Calculated properties

Compound; Space group; Case; experiment; Functional; Atomic volume [Å^3/atom]
TiO2-II; Pbcn; -0.5% uniaxial strain along [001]; unstrained TiO2 (P42/mnm): volume = 10.41 Å³/atom (diffraction); LDA; 9.9